paulmooreite (Pb2As2O5): theory against experiment

Volume: calculated: r²SCAN 17.76 Å³/atom | measured: 17.26 Å³/atom (diffraction)
Density: calculated: r²SCAN 6.69 g/cm³ | measured: 6.95 g/cm³ (paulmooreite); 6.86 g/cm³ (paulmooreite, single crystal)